First-principles data

| Compound | Space group | System | Theory | Volume per atom [Å^3/atom] | observed |
|---|---|---|---|---|---|
| V5Ru3 | P4/mmm, no. 123 | +2.25% biaxial strain in the (001) plane | hybrid DFT (HSE06) | 13.4 | - |
| BaTi2ZrO6 | P4/mmm, no. 123 | - | DFT-PBEsol | 11.7 | - |
| Nb3As2 | P4/m, no. 83 | - | DFT (r2SCAN) | 17.2 | - |
| Fr8Pd4SbP3 | Imm2, no. 44 | - | DFT (r2SCAN) | 38.5 | - |
| TiCdMg2 | P4/mmm | - | DFT (r2SCAN) | 19.6 | - |
| CuS | P63mc, no. 186 | - | PET-MAD-S 1.6 (machine-learned potential) | 17.3 | CuS (P63/mmc): volume = 16.97 Å³/atom (diffraction) |
| K4Na2SbBi | P-6m2, no. 187 | - | revTPSS | 39.5 | - |
| HfSnSe4 | P-3m1, no. 164 | +2% biaxial strain in the (0001) plane | optB88-vdW | 27.4 | - |
| KFeAlH6 | P312, no. 149 | - | DFT (r2SCAN) | 10.3 | - |
| K2LiAg3V2O8 | P-4 | +2% biaxial strain in the (001) plane | DFT-PBEsol | 14.4 | - |
| Cd2SnCuO4 | Imm2, no. 44 | - | MACE-MPA-0 (machine-learned potential) | 16.3 | - |
| CdInGaGeN4 | I-4, no. 82 | -1% uniaxial strain along [100] | hybrid DFT (HSE06) | 13.1 | - |